## Hf2TiRu [P4/mmm]
rSCAN results
formation energy: -0.38 eV/atom

## PbZn2SeTe2 [P3m1, trigonal]
SevenNet-0 (machine-learned potential) results
elastic tensor component C44: 4.18 GPa
Voigt-Reuss-Hill Poisson ratio ν_VRH: 0.386
aggregate compressional wave velocity V_P: 2.845 km/s
polycrystalline shear wave velocity: 1.224 km/s
θ_D from the mean sound velocity: 129.9 K

## C5Cl3MnO5Sn [P21/c, monoclinic]
HSEsol results
calculated band gap: 4.65 eV

## Ba2CuBr6 [I4/mmm, tetragonal]
DFT-LDA results
cell volume per atom: 26.6 Å3/atom

## Ba2Mg4GaSn3 [P-4m2], +1.5% uniaxial strain along [001]
PET-OMat-S (machine-learned potential) results
strain energy per atom: 0.926 meV/atom
uniaxial stress (tension positive): 0.712 GPa

## CoPt2Ni [P4/mmm, tetragonal]
r²SCAN results
DOS within ~0.2 eV of E_F: 0.977 states/eV per atom
mean magnitude of the group velocity on the Fermi surface: 3.895 10⁵ m/s
degree of spin polarisation around E_F: -66.89 %
maximum spin magnetic moment on a single atom: 2.175 μ_B

## Cr4HfSe8 [P-3m1, trigonal]
r²SCAN results
magnetization M: 0.90 Bohr magnetons per atom

## Pt4FeZn3 [I4/mmm, tetragonal]
SevenNet-l3i5 (machine-learned potential) results
elastic tensor component C44: 47.62 GPa
Voigt-Reuss-Hill Poisson ratio ν_VRH: 0.391
aggregate compressional wave velocity V_P: 4.045 km/s
polycrystalline shear wave velocity: 1.711 km/s
θ_D from the mean sound velocity: 236.5 K

## LiNbIrGa [F-43m, cubic]
r²SCAN results
cell volume per atom: 14.4 Å3/atom

## FeCo2InN [P4/mmm, tetragonal]
GGA-PBEsol results
length of lattice vector a: 3.797 Å
unit-cell edge length c: 3.808 Å
mass per unit volume: 9.151 g/cc
mean NN distance: 2.057 Å

## ordered NaSbSe0.5S1.5 [R-3m, rhombohedral]
HSE results
remark: doubtful: the cell's symmetry or starting geometry may have kept it from a lower structure
formation energy: -0.64 eV/atom

## SrAuAs [P-6m2]
PET-OMAD-S (machine-learned potential) results
modulus of rigidity (Hill average): 32.52 GPa
VRH Young's modulus: 82.85 GPa
elastic tensor component C11: 140.8 GPa
elastic tensor component C12: 60.95 GPa
elastic tensor component C13: 26.58 GPa
elastic tensor component C33: 77.50 GPa

## CsTaCl6 (caesium hexachlorotantalate) [F-43m, cubic]
HSE results
calculated minimum direct energy gap: 4.162 eV
modulus of rigidity (Hill average): 1.41 GPa
VRH Young's modulus: 3.81 GPa
elastic tensor component C11: 5.54 GPa
elastic tensor component C12: 3.74 GPa
elastic tensor component C44: 1.90 GPa

## C2H6Cl5TaTe [Cmc21, orthorhombic], at 4 GPa
MACE-MPA-0+D3(BJ) (machine-learned potential) results
frequency of the lowest Γ-point optical mode (negative values denote imaginary frequencies): 12.34 cm-1

## Ir12Co2Ru [I4/m, tetragonal]
r²SCAN results
length of lattice vector a: 6.025 Å
unit-cell edge length c: 11.46 Å
mass per unit volume: 20.16 g/cc
mean NN distance: 2.679 Å

## MgCu2SiSSe3 [Cm, monoclinic], -1.6% biaxial strain in the (001) plane
MS2 results
CBM effective mass: 0.18 m0

## PbZrO3 (lead(II) zirconate) [Amm2, orthorhombic]
SevenNet-l3i5 (machine-learned potential) results
cell volume per atom: 15.2 Å3/atom
measured: volume 14.36 Å³/atom (diffraction)

## ordered Hf0.5Zr0.5Se1.75Te0.25 [Cm, monoclinic], at 6 GPa
HSE06+D3(BJ) results
DOS within ~0.4 eV of E_F: 0.115 states/eV per atom

## Sc2Ag2Cu2CdIn [P-4m2]
HSE results
frequency of the lowest Γ-point optical mode (negative values denote imaginary frequencies): 35.63 cm-1

## CsRb2Au3Sb2 [R-3m, rhombohedral]
OFR2 results
remark: doubtful: it includes the strain energy of another functional's geometry
formation energy: -0.49 eV/atom

## γ′-NbCo3, +1.6% uniaxial strain along [001]
r²SCAN results
cell volume per atom: 11.7 Å3/atom

## MoAu4 [C2/m, monoclinic], on the lattice of CrAu4
r²SCAN results
magnetization M: 0.00 Bohr magnetons per atom

## BeZn2SeTe2 [Imm2]
HSE results
CBM effective mass: 0.39 m0

## C7H4BrNS [P21, monoclinic], at 3 GPa
rVV10 results
CBM effective mass: 1.53 m0